Experimentally, PdTi2 (I4/mmm) has a volume of 16.00 Å³/atom (diffraction). When MoSi2-type PdTi2 (space group I4/mmm) is calculated with vdW-DF3-opt2, the volume is 15.8 Å³ per atom.